First-principles data

InGa2Al3As6 [Cm]
functional: revPBE+D3(BJ)
computed minimum direct energy gap: 0.751 eV

Au2CuSn [P-6m2]
functional: DFT (PBEsol)
computed energy band gap: 0.0 eV

orthorhombic ordered Mg0.5Zn0.5Se [Imma, #74]
functional: PET-OMat-S (machine-learned potential)
ω_max(Γ) of the simulation cell: 292.2 cm-1
E − E(R-3m ordering): -6.831 meV per atom

hexagonal CoZnO2 [P-6m2, #187]
functional: rigid-ion Morse (force field)
remark: doubtful: it relaxed to a cell whose proportions differ from the given one's by over 8%
K_0: 145 GPa

monoclinic Hf2TiS3Se3 [Cm, #8], -0.75% (001) biaxial strain
functional: PET-MAD-S 1.6+D3(BJ) (machine-learned potential)
strain energy per atom: 1.310 meV per atom
mean in-plane stress (negative in compression): -1.200 GPa

Mg2BiSbN4 [I-4m2]
functional: DFT (PBE)
electronic density of states at the Fermi level N(E_F): 0.180 states/eV per atom

CoSi [Fm-3m]
functional: WC
computed energy band gap: 0.0 eV

tetragonal ordered Ga0.5Al0.5N [P4/mmm, #123]
functional: DFT (PBEsol)
ε_s: 30

rhombohedral BaHfN2 [R3m, #160], +2.4% (0001) biaxial strain
functional: HSE06@PBE
computed energy band gap: 2.4 eV
experiment: unstrained BaHfN2 (P4/nmm): band gap 2.17 eV (polycrystal, optical absorption edge)

orthorhombic ScInGaN3 [Imm2, #44]
functional: SCAN
hole conductivity effective mass (directional harmonic mean): 0.821 m_0

Sc2As2SeS3Te2, sheet
functional: hybrid DFT (HSE06)
remark: doubtful
ionization potential: 6.5 eV

hexagonal WSeTe [P63mc, #186], +1.5% (0001) biaxial strain
functional: PBE+D3(BJ)
strain energy per atom: 5.776 meV per atom
mean in-plane stress (negative in compression): 2.746 GPa

orthorhombic NbWV2Se8 [Imm2, #44]
functional: DFT (r2SCAN)
computed energy band gap: 0.0 eV

MoCoAl10 [R-3], +2.4% biaxial strain in the (0001) plane
functional: TPSS
cell volume per atom: 15 Å3/atom

monoclinic Nb3TiO8 [C2/m, #12], -3% (001) biaxial strain
functional: MACE-MPA-0 (machine-learned potential)
cell volume per atom: 12 Å3/atom

TiTaWCo9 [P3m1]
functional: EAM (force field)
K_0: 189 GPa

tetragonal Fe2Co2MnNi [P4/mmm, #123]
functional: DFT (PBEsol)
DOS within ~0.2 eV of E_F: 0.946 states/eV per atom
spin polarisation of the electronic states near the Fermi level: -54.83 %
maximum spin magnetic moment on a single atom: 3.146 μB

tetragonal La2GaScO6 [P4/mmm, #123], same cell size and shape as La2GaAlO6
functional: DFT (LDA)
average nearest-neighbour interatomic distance: 2.027 angstrom
average nearest-neighbor distance at the 6-coordinate Sc site: 1.916 angstrom

orthorhombic PbRuO3Se [Amm2, #38]
functional: DFT (PBEsol)
magnetic moment: 0.2 μB per atom

Janus SnSSe [P3m1, #156], -0.5% (0001) biaxial strain
functional: GW (G0W0 from PBE)
computed minimum direct energy gap: 1.958 eV

orthorhombic ordered AlAs0.75Sb0.25 [Pmm2, #25], same cell size and shape as Ga4As3Sb
functional: GFN1-xTB (tight binding)
K_0: 36 GPa

orthorhombic ScBa2TaO6 [Pmm2, #25]
functional: DFT (PBEsol)
unit-cell parameter a: 4.084 angstrom
unit cell dimension b: 8.274 angstrom
unit cell dimension c: 4.091 angstrom
crystal density: 7.167 g/cm³
average nearest-neighbour interatomic distance: 2.155 angstrom

trigonal MgPb2S2Se [P3m1, #156]
functional: revTPSS
computed minimum direct energy gap: 1.621 eV

orthorhombic Pb2SiN4 [Imma, #74]
functional: DFT (PBE)
remark: doubtful
DOS within ~0.4 eV of E_F: 0.100 states/eV per atom

trigonal Cu3IBr2 [P-3m1, #164]
functional: GFN1-xTB (tight binding)
cell volume per atom: 21 Å3/atom

orthorhombic BaCo2CN [Fmmm, #69]
functional: DFT (PBEsol)
formation energy: -0.2 eV atom⁻¹

AgCrOF3 [P21]
functional: PBE+U
cell volume per atom: 13 Å3/atom

Ga2AlN3 [P3m1], +2.25% shear strain between [1-100] and [0001]
functional: WC
computed energy band gap: 2.2 eV
experiment: Ga2AlN3 (alloy, P63mc): band gap 4.09 eV (film, photoluminescence peak)

WMo6CrN8 [Pm], -1% biaxial strain in the (001) plane
functional: PET-OMat-S (machine-learned potential)
strain energy per atom: 4.283 meV per atom
mean in-plane stress (negative in compression): -7.064 GPa

orthorhombic PdNiGeSi [Pmn21, #31]
functional: revPBE
DOS within ~0.2 eV of E_F: 0.331 states/eV per atom

TaNbN2 [P-6m2], +1.5% uniaxial strain along [11-20]
functional: TPSS
computed energy band gap: 0.0 eV

trigonal ordered Cd0.5Zn0.5Te [P3m1, #156], +1.6% [1-100] uniaxial strain
functional: GLLB-SC
effective mass of electrons: 0.10 m_0